Computed values

## MgCd2SSe2 (space group Cm)
HSE results
formation energy from the elements: -1.00 eV per atom

## CaZnTeSO8 (space group P3m1)
GGA-PBEsol results
calculated minimum vertical band gap: 2.186 eV

## La2Pt4InSi3 (lanthanum platinum indium silicide) (space group P-4m2), biaxial ε∥ = -1%, (001) plane
MACE-MPA-0 (machine-learned potential) results
average volume per atom: 19.6 Å^3/atom

## intermetallic Au6In2Sn (space group C2/m)
PET-MAD-S 1.6 (machine-learned potential) results
lowest q = 0 optical phonon frequency ν_opt (minus sign if imaginary): -36.74 cm⁻¹

## C12Cl8N4O2 (space group C2/m)
r²SCAN+D3(BJ) results
calculated bandgap: 1.15 eV

## CdH12TeO9 (space group R3), under an applied pressure of 3 GPa
PET-MAD-S 1.6 (machine-learned potential) results
average volume per atom: 8.9 Å^3/atom

## Nb4Zn3 (space group P6/mmm)
GGA-PBEsol results
C44: 83.52 GPa
ν (Hill average): 0.261
polycrystalline longitudinal elastic wave velocity vl: 5.941 km s⁻¹
vt (polycrystal): 3.381 km s⁻¹
Debye temperature (elastic): 446.8 K

## SrClI (space group C2/m), on the lattice of CaClI
HSE06+D3(BJ) results
electron band mass: 0.60 m0

## intermetallic Ta3V2Mo4 (space group P-3m1)
MACE-MPA-0 (machine-learned potential) results
average volume per atom: 16.1 Å^3/atom

## Hf8Si (hafnium silicide) (space group I4/mmm)
HSE results
average volume per atom: 21.4 Å^3/atom

## Pb7S5Se2 (space group R-3m)
PET-OMat-S (machine-learned potential) results
remark: without LO-TO splitting
highest phonon wavenumber at q = 0 (without LO–TO splitting): 221 cm⁻¹

## intermetallic Ti3Co2Au3 (space group P-62m), strained +3.38% in shear between [11-20] and [0001]
WC results
density of electronic states g(E) within roughly 0.2 eV on either side of the Fermi level: 0.755 states/eV per atom

## ZnInAsTe (space group R3m)
PBEsol+D3 results
remark: doubtful: it includes the strain energy of another functional's geometry
formation energy from the elements: -0.28 eV per atom

## FeGe2C6P6 (space group P-31m)
r²SCAN+rVV10 results
hole effective mass (harmonic mean over directions): 0.817 m0
Hill shear modulus: 14.64 GPa
E_Hill: 38.08 GPa
ν (Hill average): 0.300
polycrystalline longitudinal elastic wave velocity vl: 4.378 km s⁻¹

## intermetallic Ir7Co (space group Fm-3m)
HSE03 results
density of electronic states g(E) within roughly 0.2 eV on either side of the Fermi level: 0.627 states/eV per atom
spin polarisation in the vicinity of the Fermi level: -8.00 %
Hill shear modulus: 220.2 GPa
E_Hill: 545.8 GPa
C11: 570.9 GPa
C12: 237.4 GPa

## Li2BaSiO4 (space group I-42m)
GGA-PBEsol results
average volume per atom: 12.2 Å^3/atom
experimental value: Li2BaSiO4 (P63cm): volume = 12.55 Å³/atom (298 K, diffraction)

## MgAuP (magnesium gold phosphide) (space group P63/mmc)
v2-sregTM results
density of electronic states g(E) within roughly 0.2 eV on either side of the Fermi level: 0.188 states/eV per atom

## 3R-InAgO2, strained +1.12% in shear between [1-100] and [11-20]
HSE results
average nearest-neighbour interatomic distance: 2.107 Å
shortest Ag–neighbor distance in the first coordination shell: 2.083 Å
maximum distance from Ag to its first-shell neighbors: 2.083 Å

## UAsTe (space group P4/nmm), +4.5% (001) biaxial strain, out-of-plane dimension fixed
r²SCAN results
calculated bandgap: 0.00 eV
experimental value: unstrained UAsTe (UGeTe type, I4/mmm): band gap = 0 eV (metallic, no gap)

## CsLaSeTe (space group R3m)
SevenNet-0 (machine-learned potential) results
formation energy from the elements: -1.68 eV per atom

## BaHOI (space group P63mc)
LAK results
hole effective mass (harmonic mean over directions): 1.202 m0

## Mg2Hf2Mn (space group I4/mmm)
GGA-PBEsol results
average volume per atom: 19.4 Å^3/atom

## Ca3ZnO (calcium zinc oxide) (space group Pm-3m), biaxial ε∥ = -2%, (110) plane
r²SCAN results
volumetric mass density: 3.109 g/cm^3
average nearest-neighbour interatomic distance: 2.564 Å
shortest O–neighbor distance in the first coordination shell: 2.354 Å
maximum distance from O to its first-shell neighbors: 2.392 Å
strain perpendicular to the (110) plane: 1.178 %

## Rh5PtNi4 (space group P3m1), -3.6% uniaxial strain along [0001]
HSE12 results
remark: doubtful: the cells may be in different spin or electronic states, so their differences needn't come from the stated change
density of electronic states g(E) within roughly 0.2 eV on either side of the Fermi level: 0.338 states/eV per atom
spin polarisation in the vicinity of the Fermi level: 8.90 %
highest spin magnetic moment among all atomic sites: 1.278 μB